Computed values

Cd3InAsSe2S in Pmm2
functional: r²SCAN
G-modulus: 18 GPa
Young modulus: 50 GPa

cubic LiVAu6 in Fm-3m, #225
functional: r²SCAN
ρ: 15.38 g/cc
decomposition energy ΔEd (compound minus competing phases): 56 meV per atom
atomization energy per atom: 3.54 eV/atom
density of states at the Fermi level: 0.40 per eV per atom

orthorhombic BONH2 in Pna21, #33
functional: r²SCAN
B0: 83 GPa

Cu2WSe4 in I-42m
functional: r²SCAN
G-modulus: 14 GPa
Young modulus: 35 GPa

cubic CoIrSb6 in Pn-3, #201
functional: r²SCAN
formation energy from the elements: -0.27 eV/atom

trigonal Cu2AgSi3P3S3 in P31m, #157
functional: r²SCAN
B0: 91 GPa

hollandite TiO2 in I4/m
functional: HSE06
theoretical electronic band gap: 4.21 eV
observed: TiO2 (anatase, I41/amd): band gap 3.2 eV (bulk value)

Ti4V3Co in Im-3m
functional: r²SCAN
largest local moment: 1.99 μ_B
magnetisation μ0M: 0.00 T
unsigned degree of spin polarisation at EF: 0.00 %

tetragonal Mn6Al5Si6 in I4/mmm, #139
functional: r²SCAN+rVV10
largest local moment: 1.08 μ_B
magnetisation μ0M: 0.05 T
unsigned degree of spin polarisation at EF: 73 %
energetic preference for ferromagnetism over the lowest-lying alternative ordering: 12 meV per magnetic atom

Pd2In2Ga in P-3m1, (10-10) surface
functional: r²SCAN
E_vac − EF: 4.35 eV

MnCu3 in I4/mmm
functional: r²SCAN
B0: 135 GPa

rhombohedral LiLa2Mg16 in R3m, #160
functional: r²SCAN
formation energy from the elements: -0.08 eV/atom

MnNi4Al2Si in R-3m
functional: r²SCAN
B0: 176 GPa

cubic Rh3Ga7 in Im-3m, #229
functional: r²SCAN
G-modulus: 25 GPa
Young modulus: 71 GPa

chalcopyrite ZnSiP2
functional: r²SCAN+rVV10
formation energy from the elements: -0.40 eV/atom
observed: formation enthalpy -123.9 kJ/mol

tetragonal BaRe2O8 in I-4, #82
functional: r²SCAN
net magnetization: 0.00 μB per atom

orthorhombic Ga4Al2P4S3 in Imm2, #44
functional: r²SCANh
formation energy from the elements: -0.80 eV/atom

Be2Si5N8 in Pmn21, temperature: 300
functional: r²SCAN
max. principal κL (300 K, BTE, r2SCAN): 154.00 W/m-K
isotopically pure average lattice thermal conductivity at 300 K (r2SCAN, BTE): 129.41 W/m-K
four-phonon scattering fraction for heat-carrying modes at 300 K from the Boltzmann transport equation with r2SCAN: 1.3 %
κ-weighted median phonon MFP (r2SCAN, BTE, 300 K): 255.4 nm
BTE-calculated LTC along the a axis at 300 K using r2SCAN: 131.48 W/m-K
component of the lattice thermal conductivity tensor along b at 300 K (DFT-r2SCAN, BTE): 88.83 W/m-K

Li2BeSiO4 in P21/c
functional: r²SCAN
theoretical electronic band gap: 6.62 eV

orthorhombic Si3O6S in Cmm2, #35
functional: r²SCAN+rVV10
B0: 29 GPa

chalcopyrite MgGeAs2
functional: r²SCAN
formation energy from the elements: -0.36 eV/atom

LuVIr2Sb2 in I-42d, temperature: 300
functional: Boltzmann equation in PET-MAD, on a structure that the potential relaxed and DFT didn't
wave-like tunneling fraction of κL at 300 K from the Boltzmann transport equation with a machine learning potential: 3.87 %
four-phonon scattering fraction for heat-carrying phonons at 300 K (BTE, MLIP): 7.4 %
MFP below which phonons contribute 50% of κ_lat at 300 K (ML potential, BTE): 38.1 nm
phonon thermal conductivity along a at 300 K from the BTE with MLIP force constants: 3.92 W/m-K
MLIP-BTE κl ∥ b at 300 K: 3.92 W/m-K
lattice contribution to the c-axis thermal conductivity at 300 K from Boltzmann transport theory with a machine learning potential (MLP): 3.25 W/m-K

rhombohedral Ta2NiAl3 in R-3m, #166, (02-21) slab, spin polarization neglected
functional: r²SCAN
E_vac − EF: 4.40 eV

orthorhombic Be3WN4 in Pmn21, #31, (010) slab
functional: r²SCAN
ionization potential: 6.26 eV

TiMoB2C in R3m
functional: GGA-PBEsol
formation energy from the elements: -0.63 eV/atom

orthorhombic Ti3C2N in Immm, #71
functional: r²SCAN
volume per atom: 9.9 Å^3/atom

tetragonal Ag6SiO4(SO4) in I41/amd, #141, (100) slab
functional: r²SCAN+rVV10
surface formation energy: 0.73 J m-2

tetragonal Ru4Pd2Ag7Zn2Ge2Si in P4/mmm, #123
functional: GGA-PBEsol
room-temperature resistivity: 8.3 μΩ·cm

2H-SiC in P63mc
functional: HSE06
theoretical electronic band gap: 3.16 eV
observed: band gap 3.2 eV (2H)

orthorhombic BaRe2O6 in Pbam, #55
functional: r²SCAN, with independent particles
imaginary refractive index k of the film at 193 nm: 0.46
real part of the film's complex refractive index at 193 nm: 1.70

tetragonal BeTe in P42/mnm, #136
functional: r²SCAN
optical dielectric constant calculated with r2SCAN: 6.53
observed: BeTe (zinc blende, F-43m): electronic permittivity 7 (298 K, infrared reflection)

triclinic MoO3 in P-1, #2
functional: HSE06
theoretical electronic band gap: 2.91 eV
observed: MoO3 (Pnma): band gap 2.8 eV (powder, diffuse reflectance)